GdTe₂ (Immm) by r²SCAN (remark: the magnetic order is undecided) => largest atomic moment 7.04 μB, magnetisation 0.00 T, size of the spin polarisation at Fermi level 0.00 %, lead of parallel spins over the best other order -2 meV per magnetic atom
Ag₂CrO₂ (P-3m1) by r2SCAN+U => largest atomic moment 2.37 μB, magnetisation 0.50 T, size of the spin polarisation at Fermi level 81 %, lead of parallel spins over the best other order 10 meV per magnetic atom
CaPr2 (I4/mmm) by r²SCAN (remark: 4f moments left out; the magnetic order is undecided) => largest atomic moment 0.08 μB, magnetisation 0.01 T, size of the spin polarisation at Fermi level 6 %, lead of parallel spins over the best other order 1 meV per magnetic atom
Ag₃PbF₆ (Cmmm) by r²SCAN (remark: the magnetic order is undecided) => largest atomic moment 0.46 μB, magnetisation 0.07 T, lead of parallel spins over the best other order -1 meV per magnetic atom
PrCoSb₂ (P4/nmm) by r²SCAN (remark: 4f moments left out) => largest atomic moment 1.41 μB, magnetisation 0.00 T, size of the spin polarisation at Fermi level 0.00 %, lead of parallel spins over the best other order -15 meV per magnetic atom
Sr3Os2O9 (R-3m) by r²SCAN => largest atomic moment 0.64 μB, magnetisation 0.00 T, size of the spin polarisation at Fermi level 0.00 %, lead of parallel spins over the best other order -77 meV per magnetic atom
Sc₂Fe₃Ir (R-3m) by r²SCAN => largest atomic moment 2.75 μB, magnetisation 0.84 T, size of the spin polarisation at Fermi level 29 %, lead of parallel spins over the best other order 176 meV per magnetic atom
Y₆TaO₁₂ (R-3) by r2SCAN+rVV10 => largest atomic moment 0.16 μB, magnetisation 0.05 T, lead of parallel spins over the best other order 15 meV per magnetic atom
double perovskite Ba₂MnMoO₆ by r²SCAN => largest atomic moment 4.13 μB, magnetisation 0.00 T, lead of parallel spins over the best other order -23 meV per magnetic atom [experiment: ordered moment = 3.87 μB (for Mn, 1.5 K, neutron powder diffraction)]
MgMo₂O₄ (I-4m2) by r²SCAN => largest atomic moment 0.86 μB, magnetisation 0.00 T
Ta₂NbSe₂S₄ (Cm) by r2SCAN+rVV10 => largest atomic moment 0.53 μB, magnetisation 0.00 T, size of the spin polarisation at Fermi level 0.00 %, lead of parallel spins over the best other order -15 meV per magnetic atom
EuSnI4 (P2/c) by r²SCAN (remark: the magnetic order is undecided) => largest atomic moment 6.93 μB, magnetisation 0.30 T, lead of parallel spins over the best other order 0.0 meV per magnetic atom
Cu₂MnS₃ (Fdd2) by r²SCAN => largest atomic moment 3.65 μB, magnetisation 0.32 T, size of the spin polarisation at Fermi level 91 %, lead of parallel spins over the best other order 56 meV per magnetic atom
MnFeSn (P-3m1) by r²SCAN => largest atomic moment 3.75 μB, magnetisation 0.00 T, size of the spin polarisation at Fermi level 0.00 %, lead of parallel spins over the best other order -29 meV per magnetic atom
Ni₂MnIrO₈ (Cmmm) by r²SCAN => largest atomic moment 2.51 μB, magnetisation 0.41 T, size of the spin polarisation at Fermi level 44 %, lead of parallel spins over the best other order 6 meV per magnetic atom
Hf2CoIn (P4/mmm) by GGA-PBEsol (remark: the magnetic order is undecided) => largest atomic moment 0.74 μB, magnetisation 0.13 T, size of the spin polarisation at Fermi level 10 %, lead of parallel spins over the best other order 1 meV per magnetic atom